{"compound": "cubic antiperovskite Ca₃NBi", "method": "PET-OMAD-S (machine-learned potential)", "volume [Å³ per atom]": 22.7, "measured": "volume 23.36 Å³/atom (diffraction)"}
{"compound": "KScSTe", "space_group": "R3m, No. 160", "method": "PBE", "volume [Å³ per atom]": 27.7}
{"compound": "Y₅In₃O₁₂", "space_group": "P1, No. 1", "method": "MACE-MPA-0 (machine-learned potential)", "volume [Å³ per atom]": 13.8}
{"compound": "tin nitride (Sn₃N₄)", "space_group": "I-43d, No. 220", "method": "r2SCAN", "volume [Å³ per atom]": 14.9}
{"compound": "PdPt₂Ni", "space_group": "Pmmm, No. 47", "method": "PBE", "volume [Å³ per atom]": 14.5}
{"compound": "CsRbBi₂F₈", "space_group": "P2/m, No. 10", "method": "PBEsol", "volume [Å³ per atom]": 18.9}
{"compound": "nickel monoaluminide (NiAl)", "space_group": "R-3m, No. 166", "method": "PBEsol", "volume [Å³ per atom]": 12.2, "measured": "NiAl (Pm-3m): volume 11.96 Å³/atom (diffraction)"}
{"compound": "WMoS4", "space_group": "P-6m2", "method": "optB88-vdW", "volume [Å³ per atom]": 18.3}
{"compound": "Se₃S", "space_group": "Im-3m, No. 229", "method": "PBEsol+D3(BJ)", "volume [Å³ per atom]": 19.7}
{"compound": "SnGeS₄", "space_group": "P2/m, No. 10", "method": "PET-OMat-S+D3(BJ) (machine-learned potential)", "volume [Å³ per atom]": 21.4}
{"compound": "K₂NaNb₃O₉", "space_group": "P3m1, No. 156", "method": "MACE-MPA-0 (machine-learned potential)", "volume [Å³ per atom]": 13.5}
{"compound": "AuIn₄", "space_group": "Ccce, No. 68", "method": "PET-OMat-S (machine-learned potential)", "volume [Å³ per atom]": 26.0}
{"compound": "Ge₂Sb₂Se₂S₃", "space_group": "Cm, No. 8", "method": "LDA", "volume [Å³ per atom]": 23.5}
{"compound": "Sr2ScTaO6", "space_group": "Fm-3m", "method": "PBE", "volume [Å³ per atom]": 13.6}
{"compound": "iron selenide (FeSe)", "space_group": "P6₃/mmc, No. 194", "method": "MACE-MPA-0 (machine-learned potential)", "volume [Å³ per atom]": 16.0, "measured": "volume 17.02 Å³/atom (diffraction)"}
{"compound": "Na₃LiH₈O₄Cl₄", "space_group": "C2/m, No. 12", "method": "PBE", "volume [Å³ per atom]": 13.8}
{"compound": "zincblende aluminum antimonide", "method": "PBE", "volume [Å³ per atom]": 30.3, "measured": "volume 28.86 Å³/atom (diffraction)"}
{"compound": "ZnSnTe₂", "space_group": "P4/mmm, No. 123", "method": "vdW-DF", "volume [Å³ per atom]": 31.3}
{"compound": "rutile-type tungsten dioxide", "method": "PBEsol", "volume [Å³ per atom]": 11.0, "measured": "WO2 (P21/c): volume 11.09 Å³/atom (diffraction)"}
{"compound": "magnesium oxide (MgO)", "space_group": "Fm-3m, No. 225", "method": "MACE-MPA-0 (machine-learned potential)", "volume [Å³ per atom]": 9.6, "measured": "volume 9.35 Å³/atom (300 K, diffraction)"}
{"compound": "Al₃InN₄", "space_group": "Pm-3m, No. 221", "method": "PET-OMat-S (machine-learned potential)", "volume [Å³ per atom]": 9.8}
{"compound": "Ti₄CN", "space_group": "I-4m2, No. 119", "method": "LDA", "volume [Å³ per atom]": 12.4}
{"compound": "Ba4Y2ScInSe10", "space_group": "Cm", "method": "PET-MAD-S 1.6 (machine-learned potential)", "volume [Å³ per atom]": 29.9}
{"compound": "CrB-type zirconium monosilicide", "method": "PET-OMAD-S (machine-learned potential)", "volume [Å³ per atom]": 17.3, "measured": "volume 17.49 Å³/atom (diffraction)"}